Computed values

ordered Ga<sub>0.5</sub>Al<sub>0.5</sub>P [#31] by DFT-PBEsol → V/N 20 Å^3/atom
CoPtNi2GeSi [P4mm] by DFT (LDA) → V/N 12 Å^3/atom
TiNb2Al9 [Fmmm] by DFT (r2SCAN) → V/N 16 Å^3/atom
Bi<sub>2</sub>Se<sub>2</sub>Te [#139] by DFT-PBEsol → V/N 29 Å^3/atom; vs experiment: Bi2Se2Te (R-3m): volume 29.43 Å³/atom (diffraction)